Calculations on beta-Co<sub>2</sub>P<sub>2</sub>O<sub>7</sub> with PBEsol yield a formation energy of -1.70 eV/atom.

Calculations on ZnLiNaS<sub>2</sub> (space group P3m1) (+0.75% (0001) biaxial strain) with PBEsol yield a calculated band gap of 1.79 eV. Experiment gives unstrained ZnLiNaS2 (alloy, P-3m1) a band gap of 3.41 eV (UV-Vis transmission).

With PBEsol+SOC, we obtain for Co<sub>2</sub>Rh (space group Fd-3m) a density of states within about 0.2 eV of the Fermi level of 1.226 states/eV per atom, a largest spin moment on one atom of 1.833 μB and a largest orbital moment on one atom, in size of 0.073 μB.

Calculations on BaCo2Cl6 (space group P-31m) with HSE06 yield a magnetic moment of 0.67 μB/atom.

Calculations on Ni<sub>7</sub>Co<sub>2</sub> (space group P-31m) with PET-OMat-S (machine-learned potential) yield an elastic constant C44 of 84.03 GPa, a Poisson's ratio (Hill average) of 0.283, a longitudinal speed of sound in a polycrystal of 5.966 km/s, a transverse speed of sound in a polycrystal of 3.284 km/s and an elastic Debye temperature of 493.5 K.

With PBEsol, we obtain for Bi2O2S (space group Pnnm) an electron effective mass of 0.18 m_e.

With r2SCAN, we obtain for AuCs<sub>5</sub>AsP (space group R-3m) (ordered, space group R-3m, 0% unlike pairs) an energy relative to the R3m order of 0.991 meV/atom.

With SevenNet-l3i5 (machine-learned potential), we obtain for PbMg<sub>2</sub>SrTe<sub>4</sub> (space group P2/m) (remark: without LO-TO splitting) a highest zone-center phonon of 182 cm-1.

With r²SCAN+D3(BJ), we obtain for BiGaS (space group C2/m) (+1% (100) biaxial strain) a calculated smallest direct gap of 0.378 eV.

With r²SCAN+rVV10, we obtain for ordered Sn<sub>0.375</sub>Si<sub>0.625</sub>C (space group P3m1) (under 0.5 GPa pressure) a change in volume of -0.536 %.

With r2SCAN, we obtain for Si3GeC6 (space group Cm) (-1.2% uniaxial strain along [100]) a volume of 9.8 Å³/atom.

With r²SCANh, we obtain for C<sub>6</sub>N<sub>6</sub>O<sub>3</sub> (space group P2<sub>1</sub>) (+1.5% (001) biaxial strain) a calculated band gap of 3.61 eV.

With PBEsol, we obtain for Na2PtS2 (space group Immm) (-1.6% uniaxial strain along [010]) a volume of 19.5 Å³/atom.

Calculations on As<sub>5</sub>P<sub>3</sub> (space group P1) (ordered, space group P1, 75% unlike pairs) with HSE06+D3(BJ) yield a calculated band gap of 0.35 eV.

With r2SCAN, we obtain for Ba2MnSe4 (space group Fmmm) (-2% uniaxial strain along [100]) (remark: not the ground state) a longest distance from Mn to its first shell of neighbours of 2.590 Å and a mean transverse strain of 0.515 %.

With OFR2, we obtain for ZrRhAl (space group P-62m) a formation energy of -0.87 eV/atom.